Computed values

Calculations on Li2In2SiS6 in No. 9 with r²SCAN+D3(BJ)-ATM yield a calculated minimum direct energy gap of 2.644 eV. Measurements on it find a band gap of 3.61 eV (powder).